Computed values

| Formula | Space group | Case | Theory | Remark | Result | experiment |
|---|---|---|---|---|---|---|
| cubic cesium silver indium chloride | - | - | PBEsol | - | lattice constant a 10.38 Å; ρ 4.164 g/cc; average nearest-neighbour interatomic distance 2.772 Å | a = 10.47 Å (cubic double perovskite (elpasolite), 300 K, powder XRD) |
| half-Heusler FeSbTa | - | ε_biax = -0.5% in the (001) plane | LDA | doubtful | average electron effective mass 0.32 m_0 | - |
| tetragonal gold(I) bromide (AuBr) | I41/amd, no. 141 | under 4 GPa pressure | PBE | - | average electron effective mass 0.14 m_0 | - |
| monoclinic CGe5Si4Sn2 | Cm, no. 8 | - | PET-MAD-S 1.6 (machine-learned potential) | - | Debye temperature (elastic) 363.3 K | - |
| hexagonal Cs2N2SeZn3 | P6/mmm, no. 191 | under 3 GPa pressure | PBE | - | mean atomic volume 27.4 Å³/atom | - |
| hexagonal perovskite cesium magnesium chloride | - | -0.75% [0001] uniaxial strain | LDA | - | average electron effective mass 0.34 m_0 | - |
| tetragonal O4TiV | I-4m2, no. 119 | initially of Imm2 symmetry | PBEsol | - | formation energy per atom -2.74 eV/atom | - |
| orthorhombic H4O3Sr | Pmc21, no. 26 | ε_biax = -1.6% in the (100) plane | PBE+D3(BJ) | - | average electron effective mass 0.48 m_0 | - |
| WMoS4 | - | sheet, +0.5% biaxial strain in its plane | PBEsol | - | VBM depth below vacuum 5.86 eV | - |
| monoclinic Ge2SSe | Pm, no. 6 | ε_biax = +1% in the (001) plane | HSE06@PBE | - | calculated Eg (direct) 1.753 eV | unstrained Ge2SSe (alloy, Pnma): smallest direct gap = 1.38 eV (polarised absorption and photoreflectance) |
| hexagonal ReS4Sn | P-6m2, no. 187 | -3% [1-100] uniaxial strain | PBE+D3(BJ) | - | lattice constant a 3.352 Å; cell length c 11.68 Å; ρ 6.185 g/cc; average nearest-neighbour interatomic distance 2.474 Å; minimum first-shell coordination distance d_min of Sn 2.547 Å; distance from Sn to its farthest first-shell neighbor 2.566 Å | - |
| orthorhombic NbSe8W3 | Imm2, no. 44 | ε = -4.5% along [001], all other strain components zero | optB88-vdW | doubtful | density of states N(E) averaged over approximately EF ± 0.4 eV 0.289 states/eV per atom | - |